Computed values

| formula | space group | theory | remark | volume [Å³ per atom] | expt. |
|---|---|---|---|---|---|
| Ti6TlSnC2 | Fm-3m | HSE06 | - | 15 | - |
| Ta4Rh | I4/m | r²SCAN+D3(BJ)-ATM | - | 17 | - |
| YAgOSe | R-3m | HSE06 | - | 19 | - |
| Fe2Co3Pd2 | C2/m | HISS | doubtful: it relaxed to a cell whose proportions differ from the given one's by over 8% | 14 | - |
| La2Y3Bi4Sb | Imm2 | r2SCAN | - | 33 | - |
| chalcopyrite silver aluminium sulfide | I-42d | HSE06 | - | 21 | volume = 20.80 Å³/atom (diffraction) |
| SrAg2Al2 | P4/nmm | PET-OMat-S (machine-learned potential) | - | 22 | - |
| Hf2MoTi2S5Se5 | Cm | r²SCAN+rVV10 | - | 22 | - |
| Zr2Sn | I4/mmm | PET-MAD-S 1.6 (machine-learned potential) | - | 23 | - |
| ScHf4Rh5 | P4/mmm | PET-OMat-S (machine-learned potential) | - | 17 | - |
| Ca2SnO4 | Pbam | rigid-ion Morse (force field) | - | 13 | volume = 13.02 Å³/atom (diffraction) |
| Hf4NiGe | I422 | r2SCAN | - | 19 | - |
| Nb4NiPdS8 | P-1 | PET-OMat-S (machine-learned potential) | - | 17 | - |
| Ta7VCr2Rh2 | Cm | PBEsol | - | 16 | - |
| ordered Hf0.5Ti1.5V3Mo2 | Cm | PBEsol | - | 15 | - |
| yttrium niobate | I41/amd | r2SCAN | - | 15 | YNbO4 (C2/c): volume = 12.36 Å³/atom (diffraction) |
| Y4CS3 | I4/mmm | r²SCAN+D3(BJ) | - | 20 | - |
| Ce2GeCl2 | P-3m1 | rev-vdW-DF2 | - | 28 | - |
| CaPbS2 | P4/mmm | MACE-MPA-0 (machine-learned potential) | - | 26 | - |
| Ta2WCo9 | P-3m1 | EAM (force field) | - | 12 | - |
| Mn3Co2IrSi6 | C2/m | MACE-MPA-0 (machine-learned potential) | - | 11 | - |
| MgCu2TiS4 | I-4 | r2SCAN | - | 20 | - |
| LaTl5S4 | C2/m | PBEsol | - | 29 | - |
| TiPt8 | I4/mmm | SevenNet-0 (machine-learned potential) | - | 16 | volume = 14.96 Å³/atom (diffraction) |